Calculated properties

As measured, Ti3Al (P63/mmc) has a volume of 16.72 Å³/atom (300 K, diffraction). alpha2-trititanium aluminide was studied in MEAM (force field), where its volume equals 17.0 Å³/atom.
When SiO2 (P3221) is measured, the volume is 12.58 Å³/atom (298 K, diffraction). Within MACE-MPA-0 (machine-learned potential), SiO$_2$ (silicon dioxide) in Pnma is found to have a volume of 12.6 Å³/atom.